First-principles data

Q: What does Tersoff (force field) give for silicon dioxide (SiO2) (space group P6_322, hexagonal) (at 8 GPa) (remark: without LO-TO splitting)?
A: The top optical phonon is 1339 cm⁻¹.
Measurements on SiO2 (rutile (stishovite), P42/mnm) at ambient pressure find a highest zone-centre phonon of 967 cm⁻¹ (Raman scattering).

Task: estimate the PET-MAD-S 1.6 (machine-learned potential) result for ordered Mo0.5W0.5 (space group Cmmm, orthorhombic) (remark: without LO-TO splitting).
Answer: top optical phonon 219 cm⁻¹

Q: What does DFT-PBE give for KBiSn2O6 (space group Fm-3m, cubic) (remark: without LO-TO splitting)?
A: The top optical phonon is 788 cm⁻¹.

Q: What does PBE+D3(BJ) give for LiPO2 (space group P3m1, trigonal) (remark: without LO-TO splitting)?
A: The top optical phonon is 962 cm⁻¹.

Task: estimate the PET-OMat-S (machine-learned potential) result for MnFe2Pd4Ni5 (space group P4mm, tetragonal) (remark: without LO-TO splitting).
Answer: top optical phonon 259 cm⁻¹

Q: What does DFT-PBEsol give for niobium diboride (NbB2) (space group P6/mmm, hexagonal) (on the lattice of ZrB2) (remark: without LO-TO splitting)?
A: The top optical phonon is 721 cm⁻¹.

Q: What does PBE+D3(BJ) give for Ga4TeSeS2 (space group P3m1, trigonal) (remark: without LO-TO splitting)?
A: The top optical phonon is 328 cm⁻¹.

Task: estimate the DFT-PBEsol result for MgCaAl4O8 (space group F-43m) (remark: without LO-TO splitting).
Answer: top optical phonon 803 cm⁻¹

Task: estimate the PBE+D3(BJ) result for CdTeMoO6 (space group P-42_1m, tetragonal) (-1.2% biaxial strain in the (001) plane) (remark: without LO-TO splitting).
Answer: top optical phonon 929 cm⁻¹

Task: estimate the DFT-PBEsol result for magnesia (MgO) (+2.4% biaxial strain in the (001) plane) (remark: without LO-TO splitting).
Answer: top optical phonon 445 cm⁻¹
In experiments on unstrained MgO (rocksalt, Fm-3m), the highest zone-centre phonon is 396.5 cm⁻¹ (single crystal, 295 K, infrared reflectance).

Task: estimate the DFT-r2SCAN result for molybdenum mononitride (MoN) (space group P6_3/mmc, hexagonal) (-1.6% biaxial strain in the (0001) plane) (remark: without LO-TO splitting).
Answer: top optical phonon 628 cm⁻¹

Task: estimate the r2SCAN+rVV10 result for Sr2TiSnO6 (space group I4/m, tetragonal) (remark: without LO-TO splitting).
Answer: top optical phonon 815 cm⁻¹

Q: What does DFT-PBEsol give for gallium(III) phosphide (GaP) (space group R-3m, rhombohedral) (+2% biaxial strain in the (11-20) plane) (remark: without LO-TO splitting)?
A: The top optical phonon is 437 cm⁻¹.
Experiment gives unstrained GaP (F-43m) a highest zone-centre phonon of 366 cm⁻¹ (300 K, infrared reflectivity).

Task: estimate the PET-OMat-S (machine-learned potential) result for PtCo2Si6 (space group Immm, orthorhombic) (remark: without LO-TO splitting).
Answer: top optical phonon 396 cm⁻¹

Task: estimate the DFT-PBEsol result for O3-NaCoO2 (space group R-3m) (remark: without LO-TO splitting).
Answer: top optical phonon 577 cm⁻¹
Measurements on it find a highest zone-centre phonon of 586.4 cm⁻¹ (alpha, three-layer hexagonal cell, powder, 300 K, Raman).

Q: What does PET-OMat-S (machine-learned potential) give for MgHgSeTe (space group P3m1) (remark: without LO-TO splitting)?
A: The top optical phonon is 233 cm⁻¹.

Task: estimate the PBE+D3(BJ) result for WMo3S8 (space group Pmm2) (remark: without LO-TO splitting).
Answer: top optical phonon 467 cm⁻¹

Task: estimate the GFN1-xTB (tight binding) result for wurtzite gallium(III) arsenide (space group P6_3mc, hexagonal) (-0.8% uniaxial strain along [1-100]) (remark: without LO-TO splitting).
Answer: top optical phonon 220 cm⁻¹
Experiment gives GaAs (P63mc) a highest zone-centre phonon of 267 cm⁻¹ (nanostructure, Raman scattering at room temperature).

Q: What does DFT-PBEsol give for NiHg4 (space group Im-3m, cubic) (at 1.5 GPa) (remark: without LO-TO splitting)?
A: The top optical phonon is 231 cm⁻¹.

Q: What does DFT-PBE give for AlGaN2 (space group P3m1) (-1% uniaxial strain along [1-100]) (remark: without LO-TO splitting)?
A: The top optical phonon is 687 cm⁻¹.

Task: estimate the MACE-MPA-0 (machine-learned potential) result for RhNi2Cu (space group Cmmm, orthorhombic) (remark: without LO-TO splitting).
Answer: top optical phonon 259 cm⁻¹

Task: estimate the PET-OMat-S (machine-learned potential) result for Sc2YN3 (space group I4/mmm, tetragonal) (remark: without LO-TO splitting).
Answer: top optical phonon 572 cm⁻¹

Task: estimate the GFN1-xTB (tight binding) result for platinum(IV) sulfide (PtS2) (space group P-3m1, trigonal) (remark: without LO-TO splitting).
Answer: top optical phonon 262 cm⁻¹
As measured, PtS2 (P-3m1) has a highest zone-centre phonon of 343 cm⁻¹ (film, Raman).

Q: What does revPBE give for SrAg4Bi2 (space group R-3m, rhombohedral) (remark: without LO-TO splitting)?
A: The top optical phonon is 117 cm⁻¹.